DFT results

PBE+D3(BJ) predicts that a sheet of PbCdTe2 [R3m] (2 layers) has a cleavage energy of 0.35 J/m².
MS2 predicts that a sheet of Pt3Se2S4 (remark: doubtful) has a hole mass (harmonic mean over directions) of 0.784 m_e.
DFT (PBEsol) predicts that PbSnTe2 [P4/mmm] has a volume of 32.3 Å³ per atom.
DFT (PBE) gives an ultrathin sheet of trigonal Br2Pb [#164] (3 monolayers) an electron affinity of 4.27 eV.
DFT (PBEsol) gives a neutral Ge vacancy in orthorhombic GeLi4O4 [#63] (36-atom host supercell, chemical potentials taken from the elemental phases) a formation energy of 12.55 eV.
rVV10 gives a (110)-oriented surface of tetragonal O4SnTi [#109] (t_film = 9.5 Å) (remark: doubtful: it includes the strain energy of another functional's geometry) a surface energy of 1.17 J/m².
DFT (PBEsol) gives Sb replacing Ge (next to 1 Se and 5 Te) in monoclinic Ge2Se3Sn4Te3 [#6] (sublattice concentration 1/4) a lattice constant a of 7.324 Å, a lattice constant b of 4.234 Å, a lattice constant c of 10.66 Å, a mean distance from the doped site to its 6 nearest neighbours of 3.037 Å and a change in volume per atom of 1.495 %.
DFT (r2SCAN) predicts that cubic CdIn4MgO8 [#216] (remark: doubtful) has a hole mass (harmonic mean over directions) of 9.150 m_e.
DFT (PBE) gives monoclinic CIY [#12] (remark: doubtful: it includes the strain energy of another functional's geometry) a formation energy of -0.99 eV per atom.
PBE+D3(BJ) predicts that monoclinic HfSe4Sn [#12] has an electron effective mass of 0.63 electron masses.
r²SCAN+D3(BJ) predicts that Se replacing Cl in α-BeCl2 (dopant: Se, 12.5%) has a lattice constant a of 5.070 Å, a lattice constant b of 9.985 Å, a lattice constant c of 5.227 Å, a mean distance from the doped site to its 2 nearest neighbours of 2.207 Å and a change in volume per atom of 2.004 %.
DFT (r2SCAN) predicts that the (100) surface of VIr3 [I4/mmm] (3.8 Å film) has a work function of 5.02 eV.
rev-vdW-DF2 gives monoclinic Bi4GeSnTe8 [#8] a volume of 33.4 Å³ per atom.
DFT (PBEsol) predicts that a (010)-oriented surface of monoclinic CCl2N2Sr2 [#12] (t_film = 8.5 Å) has an ionization energy of 4.90 eV.
r²SCAN+rVV10 predicts that an ultrathin sheet of rhombohedral BiSbSeTe2 [#160] (2 monolayers) (remark: doubtful) has an ionization energy of 5.65 eV.
PET-MAD-S 1.6 (machine-learned potential) predicts that a (11-20)-oriented surface of rhombohedral GeSeSnTe [#160] (t_film = 6.3 Å) has a surface energy of 0.42 J/m².
DFT (PBEsol) predicts that a neutral P vacancy (next to 6 Ag and 3 Ca) in hexagonal AgCaP [#189] (27-atom host supercell, chemical potentials taken from the elemental phases) (remark: doubtful: it includes the strain energy of another functional's geometry) has a formation energy of 2.38 eV.
SevenNet-0 (machine-learned potential) gives In2AlAs2Sb [Imm2] a lowest optical phonon at the zone centre (negative if imaginary) of 49.18 cm⁻¹.
DFT (PBEsol) predicts that a (001)-oriented surface of monoclinic GeSiTi [#15] (t_film = 10.8 Å) has a surface energy of 1.92 J/m².
DFT (LDA) gives a (001)-oriented surface of α-Ge2Mo (t_film = 8.5 Å) a work function of 3.99 eV.
DFT (PBE) gives a (110)-oriented surface of CsCl-type AlIr (t_film = 6.3 Å) a work function of 4.89 eV.
HSE06@PBE gives a (11-20)-oriented surface of α-alane (AlH3) (t_film = 4.5 Å) an ionization energy of 7.09 eV.
DFT (PBE) predicts that NaCl-type CaSe has a lattice constant a of 5.964 Å. In the lab, it shows a = 5.916 Å (X-ray diffraction).
HSE06@PBE gives a (11-20)-oriented surface of rhombohedral perovskite AlBiO3 (t_film = 10.8 Å) a theoretical smallest direct gap of 3.617 eV.